CuC6H8O4·2H2O (P-1): theory against experiment

### Volume
| source | value | notes |
|---|---|---|
| measured | 8.52 Å³/atom | 293 K, diffraction |
| r²SCAN+rVV10 | 7.89 Å³/atom | calculated |